rigid-ion Morse (force field) gives K2NiF4-type Sr2SnO4 in I4/mmm (under biaxial strain of +0.75% in the (001) plane) a volume of 15.2 Å³/atom.

DFT-PBE gives Cu3SbP2Cl2 in Fmm2 a volume of 20.8 Å³/atom.

PET-MAD-S 1.6 (machine-learned potential) gives RbAu3S2 in C2/m a volume of 28.4 Å³/atom.

In the lab, AlH3 (Pnnm) shows a volume of 9.52 Å³/atom (293 K, diffraction). DFT-PBEsol gives gamma-AlH3 a volume of 9.5 Å³/atom.

When Mg2Pb (Fm-3m) at ambient pressure is measured, the volume is 26.62 Å³/atom (diffraction). DFT-r2SCAN gives antifluorite Mg2Pb (under 3 GPa) a volume of 24.9 Å³/atom.

DFT-PBE gives ordered In0.75Ga0.25Se in I422 (under 0.5 GPa) a volume of 27.2 Å³/atom.

MACE-MPA-0 (machine-learned potential) predicts that CdSnO3 in Pca2_1 has a volume of 12.9 Å³/atom.

rVV10 gives ordered Mg0.5Cd0.5PbO2 in I4mm (under biaxial strain of -0.8% in the (001) plane) a volume of 18.1 Å³/atom.

PBE+D3(BJ) predicts that Al2AsN in P4/mmm (uniaxially strained by -1.5% along [100]) has a volume of 13.4 Å³/atom.

As measured, Ag (Fm-3m) has a volume of 17.05 Å³/atom (293 K, diffraction). DFT-PBE predicts that Ag in Fm-3m has a volume of 17.8 Å³/atom.

DFT-PBEsol predicts that YScGaN3 in Imm2 has a volume of 11.8 Å³/atom.

In experiments on unstrained SiO2 (P6222), the volume is 13.23 Å³/atom (diffraction). vdW-DF2 predicts that SiO2 in P6_222 (uniaxially strained by -0.5% along [0001]) has a volume of 14.3 Å³/atom.

PET-OMat-S (machine-learned potential) gives Cr3Si-type Nb3Al (under biaxial strain of +1% in the (110) plane) a volume of 17.8 Å³/atom.

PBE+D3(BJ) predicts that In6Te2Se3S in Cm (under biaxial strain of -4.5% in the (010) plane) has a volume of 29.1 Å³/atom.

LAK predicts that LuYAl2O6 in P4/mmm (under 6 GPa) has a volume of 9.8 Å³/atom.

PET-OMat-S (machine-learned potential) gives HgMnTe2 in Pmmm a volume of 27.0 Å³/atom.

Experiment gives GaP (F-43m) a volume of 20.24 Å³/atom (diffraction). PBEsol+D3(BJ) gives zinc-blende GaP a volume of 19.6 Å³/atom.

DFT-PBE gives LuYIn2 in Fm-3m a volume of 26.0 Å³/atom.

PET-OMAD-S+D3(BJ) (machine-learned potential) gives Al3SbPAs in P3m1 a volume of 23.2 Å³/atom.

DFT (LDA) predicts that ordered Sn0.5Ge0.5Se0.5Te0.5 in Pmc2_1 (under biaxial strain of -1% in the (100) plane) has a volume of 25.8 Å³/atom.

SevenNet-l3i5 (machine-learned potential) gives CoPt2NiAl4 in I4mm a volume of 13.4 Å³/atom.

Experimentally, Ga (Cmce) has a volume of 19.47 Å³/atom (diffraction). DFT-r2SCAN gives Ga in Cmce a volume of 19.4 Å³/atom.

DFT-PBEsol predicts that ordered Zr0.25Ti0.75MoSi2 in C2 (uniaxially strained by -0.75% along [100]) has a volume of 14.9 Å³/atom.

MACE-MPA-0 (machine-learned potential) gives CaMgAsI in Pmm2 (under biaxial strain of +1.5% in the (001) plane) a volume of 36.9 Å³/atom.